Within sX-LDA, YSc$_{2}$InN$_{4}$ (#47) (+1.5% isotropic strain within the (010) plane) is found to have a calculated energy band gap of 1.47 eV.
Zn2AgLi (Fm-3m) was studied in DFT-PBEsol, where its calculated energy band gap equals 0.00 eV.
Rb$_{2}$BeO$_{2}$ (#139) was studied in HSEsol, where its calculated energy band gap equals 4.09 eV.
Within DFT-HSE06, ordered PbSe$_{0.25}$Te$_{0.75}$ (#65) is found to have a calculated energy band gap of 0.86 eV.
ordered CdI$_{1.5}$Cl$_{1.5}$ (#5) (+2% isotropic strain within the (001) plane) was studied in optB86b-vdW, where its calculated energy band gap equals 2.26 eV.
PdGa$_{7}$ (#225) was studied in DFT-HSE06, where its calculated energy band gap equals 0.00 eV.
TiO (#189) (+3% isotropic strain within the (0001) plane) was studied in DFT-HSE06, where its calculated energy band gap equals 0.00 eV.
Pb$_{4}$SnSe$_{2}$Te$_{3}$ (#160) (-4.5% isotropic strain within the (0001) plane) was studied in optB86b-vdW, where its calculated energy band gap equals 0.00 eV.
KBrCl$_{2}$ (#166) was studied in DFT-r2SCAN, where its calculated energy band gap equals 2.50 eV.
Within AM05+U, GdCuOSe (#129) ([100] axis strained by +2.25%, remaining dimensions unchanged) is found to have a calculated energy band gap of 1.70 eV.
Within DFT-HSE06, NbRh$_{5}$ (#65) (+2.4% (001) biaxial strain, out-of-plane dimension fixed) is found to have a calculated energy band gap of 0.00 eV.
ScAsS$_{2}$ (#1) was studied in HISS, where its calculated energy band gap equals 2.32 eV.
Within WC, CsAg (#221) is found to have a calculated energy band gap of 0.00 eV.
Within DFT-HSE06, AsP$_{3}$ (#146) is found to have a calculated energy band gap of 1.76 eV.
Within LDA (VWN), ordered Mg$_{0.5}$Hg$_{0.5}$SnAs$_{2}$ (#82) is found to have a calculated energy band gap of 0.00 eV.
Zr$_{3}$AlC (#221) was studied in HSEsol, where its calculated energy band gap equals 0.00 eV.
Sr$_{3}$SbBr$_{3}$ (#221) was studied in HISS, where its calculated energy band gap equals 2.53 eV.
Within DFT-HSE06, La$_{3}$LuO$_{6}$ (#156) (under 10 GPa) is found to have a calculated energy band gap of 5.41 eV.
BaSrAsI (#160) (+1.6% isotropic strain within the (11$\bar{2}$0) plane) was studied in DD-RSH-CAM, where its calculated energy band gap equals 2.55 eV.
L12 Ni3Ge (Pm-3m) was studied in HSE12s, where its calculated energy band gap equals 0.00 eV.
CaMgAsI (R-3m) (on the lattice of CaMgSbI) was studied in DD-RSH-CAM, where its calculated energy band gap equals 3.28 eV.
MgZrF$_{6}$ (#148) was studied in DFT-HSE06, where its calculated energy band gap equals 9.22 eV.
Within HISS+SOC, Sn2TiTe6 (C2/m) is found to have a calculated energy band gap of 0.00 eV.
Within DFT-HSE06, BaCu$_{3}$O$_{4}$ (#65) (remark: doubtful) is found to have a calculated energy band gap of 2.63 eV.
WRu$_{2}$Si (#123) was studied in DFT-PBEsol, where its calculated energy band gap equals 0.00 eV.
Within HSE06+D3(BJ), ZrTi$_{2}$S$_{3}$Se$_{3}$ (#156) (cell parameters taken from ZrSn$_{2}$S$_{3}$Se$_{3}$) is found to have a calculated energy band gap of 0.78 eV.
NbV$_{4}$Ge (#65) was studied in DFT-HSE06, where its calculated energy band gap equals 0.00 eV.
Mg$_{2}$NiAu$_{3}$ (#166) was studied in DFT (LDA), where its calculated energy band gap equals 0.00 eV.
Within HSEsol+SOC, W$_{2}$CSi (#31) is found to have a calculated energy band gap of 0.00 eV.
Within HISS, Ni3In (P63/mmc) (-1.6% uniaxial strain along [1-100]) (remark: doubtful: the cell isn't fully relaxed) is found to have a calculated energy band gap of 0.00 eV. In experiments on unstrained Ni3In (P63/mmc), the band gap is 0 eV (a metal, no gap).
Within GAM, Cd3HgS4 (R3m) is found to have a calculated energy band gap of 0.93 eV.
KCuSe (#63) was studied in N12, where its calculated energy band gap equals 1.80 eV.